MACE-MPA-0 (machine-learned potential) gives Li2RhAl [F-43m] (+2.4% uniaxial strain along [110]) a volume of 13.8 Å³/atom. Experiment gives unstrained Li2RhAl (F-43m) a volume of 13.57 Å³/atom (diffraction).

PBEsol gives Pd2InAl3 [Fmm2, no. 42] (+2% biaxial strain in the (100) plane, other dimensions held) a mean distance to the nearest neighbour of 2.665 Å, a shortest distance from Pd to its first shell of neighbours of 2.625 Å and a longest distance from Pd to its first shell of neighbours of 2.803 Å.

PBEsol predicts that RuIrNi [I4mm, no. 107] has a density of states within about 0.2 eV of the Fermi level of 1.316 states/eV per atom, a mean Fermi velocity of 3.606 10⁵ m/s, a Drude plasma energy (mean over directions) of 6.831 eV, a Drude plasma energy (in the basal plane) of 7.264 eV, a Drude plasma energy (along c) of 5.869 eV and a resistivity times mean free path, ρλ (mean over directions) of 4.729 10⁻¹⁶ Ω m².

MS2 gives Y3LuO6 [R3, no. 146] (+3.6% biaxial strain in the (0001) plane) a calculated smallest direct gap of 3.937 eV.